compound	space group	system	functional	calculated electronic band gap [eV]	expt.
SrPbO₃	No. 167	lattice parameters set to SrTiO₃ values	GGA-PBEsol	1.48	unstrained SrPbO3 (Pnma): band gap 1.76 eV (optical)